TiCo5Pt4 in P4/mmm, #123; PBEsol; E_f: 0.0 eV atom⁻¹
Sc3Cu4 in I4/mmm; r2SCAN; mean atomic volume: 16 Å^3/atom
CdMg4Se3Te2 in Cm, #8; r2SCAN; calculated Eg^dir: 2.225 eV
body-centered cubic Ga in Im-3m, #229; HSE03; calculated electronic band gap: 0.0 eV [experiment: Ga (Cmce): band gap 0 eV (a metal, no gap)]
Cs2RhCl5 in P4/mmm, #123; PBEsol; density of states within about 0.2 eV of the Fermi energy: 0.986 states/eV per atom; max. atomic spin moment ms: 0.101 Bohr magnetons
Rb2ZnCl2Br2 in I4/mmm; optPBE-vdW (remark: without LO-TO splitting); ω_max(Γ): 189 cm⁻¹
LaCoZn3 in Pm-3m, at 15 GPa; mTASK; density of states within about 0.2 eV of the Fermi energy: 0.501 states/eV per atom
Na2CdSTe in P3m1, #156; BEEF-vdW; direction-averaged hole mass mh (harmonic mean): 0.339 m₀; arithmetic mean of the Voigt and Reuss shear moduli: 12.90 GPa; Young's modulus (Voigt–Reuss–Hill average): 33.24 GPa; C11: 49.77 GPa; C12: 25.68 GPa
Bi2Os2O7 pyrochlore; PBEsol; E_f: -1.1 eV atom⁻¹
C7H5IO2 in P2_1, #4, 1.5 GPa; rVV10; direction-averaged hole mass mh (harmonic mean): 1.384 m₀
C18H10Te4 in P-1, #2; LDA (remark: doubtful: it includes the strain energy of another functional's geometry); E_f: 0.2 eV atom⁻¹
Tl2LiAgBr2Cl2 in Pmm2; PET-OMat-S (machine-learned potential); mean atomic volume: 30 Å^3/atom
Rh4CuZnGa2 in I4mm; SOGGA (remark: doubtful: it includes the strain energy of another functional's geometry); energy relative to the P4/mmm ordering with 100% unlike pairs: 15.77 meV/atom
Sr2Li2STeF2 in P4mm, #99; rev-vdW-DF2; E_f: -2.5 eV atom⁻¹
YGeNO2 in Imma; TM; effective mass of electrons: 0.68 m₀
Sr2AuAsO6 in C2/m; HSEsol; effective mass of electrons: 2.86 m₀
Pb3Cd2S5 in I4/mmm, +0.75% biaxial strain in the (100) plane; PBEsol; direction-averaged hole mass mh (harmonic mean): 0.215 m₀; strain energy Es: 0.930 meV/atom; mean in-plane stress (negative in compression): 0.840 GPa
CoNiGa2 in Pm; TM; density of states within about 0.2 eV of the Fermi energy: 0.506 states/eV per atom; mean magnitude of the group velocity on the Fermi surface: 4.055 10⁵ m/s
Sr2CuSb in Fm-3m; WC (remark: without LO-TO splitting); ω_max(Γ): 121 cm⁻¹
MgCu2Zn3Si2 in P3m1, #156; PET-OMat-S (machine-learned potential); mean atomic volume: 16 Å^3/atom
FeI4 in I-42m, #121; HSE06+D3(BJ) (remark: doubtful: it relaxed to a cell whose proportions differ from the given one's by over 8%); magnetization M: 0.8 μ_B/atom
Ag3GaTe4 in I-42m, #121; r2SCAN; C33: 56.04 GPa; C44: 11.00 GPa; ν_VRH: 0.424
InAl5PAs5 in Pmm2, #25; r2SCAN; transverse wave speed cT in a polycrystalline solid: 3.325 km/s; θD from the mean sound velocity: 385.2 K
Ti5Co6Cu in Immm, #71; EAM (force field) (remark: doubtful: it relaxed to a cell whose proportions differ from the given one's by over 8%); compression modulus: 141 GPa
Mg3Pt3Ga2 in Immm; LAK (remark: doubtful: it includes the strain energy of another functional's geometry); E_f: -0.7 eV atom⁻¹
CdPtPd2 in P4/mmm; PET-OMat-S (machine-learned potential); arithmetic mean of the Voigt and Reuss shear moduli: 40.43 GPa; Young's modulus (Voigt–Reuss–Hill average): 111.4 GPa; C11: 187.2 GPa; C12: 127.4 GPa; C13: 142.8 GPa; C33: 171.3 GPa
C4H5NO4S in P-1; r²SCAN+D3(BJ); mean atomic volume: 10 Å^3/atom [experiment: volume 10.29 Å³/atom (150 K, diffraction)]
PbGe3Te4 in R3m, #160, 2 GPa; QSGW; absorption edge at α = 10 μm⁻¹: 1.224 eV; reflectance at 589 nm: 60.21 %; index of refraction at 589 nm: 5.280; 589 nm extinction coefficient: 3.693; index of refraction at 193 nm: 0.974; 193 nm extinction coefficient: 2.088
C10H12O8 in P-1, #2, 6 GPa; PET-OMat-S+D3(BJ) (machine-learned potential) (remark: doubtful: it relaxed to a cell whose proportions differ from the given one's by over 8%); softest optical mode frequency at q = 0 (negative if unstable): 56.69 cm⁻¹
SnO2 in C2/m, #12; HISS; mean atomic volume: 12 Å^3/atom [experiment: SnO2 (P42/mnm): volume 11.91 Å³/atom (diffraction)]
Hf2ZrCrN4 in Pmmm, #47; PET-OMat-S (machine-learned potential); compression modulus: 253 GPa
CaNiBr6 in R-3, #148; r2SCAN; mean atomic volume: 28 Å^3/atom